Computed values

r2SCAN predicts that tetragonal Sn$_2$GaZnBa (space group #107) has a formation energy of -0.5 eV per atom.

r2SCAN gives trigonal Pd$_2$LiH$_2$ (space group #164) a density of 7.51 g/cm³ and a states at Fermi level of 0.197 per eV per atom.

r2SCAN gives tetragonal PdNaGeH (space group #129) a volume of 16 Å³ per atom.

r2SCAN gives monoclinic LaSbO$_2$Cl$_2$ (space group #8) a volume of 20 Å³ per atom.

r2SCAN+rVV10 predicts that orthorhombic AgCsTe (space group #51) has a formation energy of -0.7 eV per atom.

HSE06 gives hexagonal Na$_2$KHSe$_2$ (space group #186) a calculated band gap of 3.0 eV.

r2SCAN predicts that tetragonal Al$_2$PtMn (space group #139) has a largest atomic moment of 3.31 μB, a magnetisation of 0.00 T, a size of the spin polarisation at Fermi level of 0.0 % and a lead of parallel spins over the best other order of -239 meV per magnetic atom.

PBEsol predicts that cubic AlZn$_2$Pd (space group #216) (wavelength: 633, thickness: 10) has a least plasma energy over polarisations of 7.80 eV, a ratio of the second-greatest to the greatest of the three principal plasma energies of 1, a reflectance at 633 nm of 67 %, a plasmonic quality −ε1/ε2 at 633 nm of 0.47, a lightness L* of 85 and a redness a* of 0.00.

r2SCAN predicts that rhombohedral Al$_6$BeNi$_4$Li$_3$ (space group #166) has a formation energy of -0.4 eV per atom.

r2SCAN predicts that monoclinic Sn$_4$Er$_4$CaTe$_{11}$ (space group #12) has a formation energy of -1.1 eV per atom.

PBEsol gives rhombohedral TiBaO$_3$ an electronic permittivity of 6.01, a lowest optical vibration at Γ of 164 cm⁻¹, a highest vibration at Γ, with the longitudinal shift of 691 cm⁻¹ and a mean frequency of the polar vibrations of 197 cm⁻¹. In experiments on TiBaO3 (tetragonal perovskite, P4mm), the electronic permittivity is 5.3 (single crystal, ellipsometry).

r2SCAN+rVV10, averaged at 300 K predicts that orthorhombic CaKIBr$_2$ (space group #63) has a mean hole mass of 1.23 mₑ.

r2SCAN predicts that tetragonal CrCs$_2$Cl$_6$ (space group #139) (remark: the magnetic order is undecided) has a net magnetic moment of 0.0 μB per atom.

optB86b-vdW predicts that orthorhombic NO$_2$PF$_6$ (space group #65) has a volume of 12 Å³ per atom.

G0W0 with spin-orbit coupling predicts that rhombohedral ZrAg$_2$TeO$_6$ (space group #148) has a calculated band gap of 3.6 eV.

r2SCAN gives triclinic Si$_{12}$O$_{23}$ (space group #1) (remark: or more) an electron mass in the heaviest direction of 50 mₑ and a hole mass in the heaviest direction of 50 mₑ.

r2SCAN predicts that orthorhombic TeF$_4$ (space group #19) has a volume of 16 Å³ per atom. As measured, it has a volume of 16.07 Å³/atom (diffraction).

r2SCAN predicts that rhombohedral Mg$_{17}$Sr$_2$ (space group #166) has a formation energy of -0.1 eV per atom.

HSE06 gives hexagonal SnKAs (space group #186) a calculated least direct gap of 0.92 eV.

r2SCAN+rVV10 predicts that orthorhombic Zn$_2$SbBF$_4$ (space group #19) has a formation energy of -2.0 eV per atom.

r2SCAN+rVV10 gives orthorhombic HfCs$_2$O$_3$ (space group #63) a density of 6.48 g/cm³, an energy above competing phases of -82 meV/atom and a cohesive energy of 5.56 eV/atom.

r2SCAN+rVV10 predicts that hexagonal ZnKAs (space group #194) has a formation energy of -0.6 eV per atom.

r2SCAN, of the electrons alone, at long wavelengths gives orthorhombic Cd(NO₃)Br (space group Pna2₁, #33) a refractive index of 1.758 and a birefringence of 0.063.

r2SCAN predicts that PtSnO4 (space group P2/m) has a density of 9.10 g/cm³, an energy above competing phases of 27 meV/atom and a cohesive energy of 4.60 eV/atom.

r2SCAN+rVV10 gives triclinic Be$_2$NaKF$_6$ (space group #2) a calculated band gap of 7.5 eV.

r2SCAN predicts that rhombohedral Al$_8$Be$_9$Y$_2$ (space group #166) has a density of 3.07 g/cm³, a cohesive energy of 3.80 eV/atom and a states at Fermi level of 0.409 per eV per atom.

r2SCAN predicts that orthorhombic PdCaSi$_3$ (space group #35) has a net magnetic moment of 0.0 μB per atom.

r2SCAN gives monoclinic Sr$_2$CO$_6$Se (space group #11) a formation energy of -2.2 eV per atom.

PBEsol gives orthorhombic PbAu$_3$Mg$_2$Pr$_3$ (space group #38) a mean linear thermal expansion at 300 K in the full quasi-harmonic approximation by PBEsol of 15.8 10⁻⁶/K, a share of the other modes' expansion at 300 K that stiffening modes cancel, by PBEsol of 0.0 % and a mismatch with 21 × 10⁻⁶/K of the mean linear thermal expansion at 300 K by PBEsol of 6.5 10⁻⁶/K.

r2SCAN+rVV10 predicts that orthorhombic RhAsO (space group #29) has a net magnetic moment of 0.0 μB per atom.

r2SCAN predicts that NaLiTe (space group P63mc) has a net magnetic moment of 0.0 μB per atom.

r2SCAN gives hexagonal AlNiCe (space group #189) a volume of 18 Å³ per atom.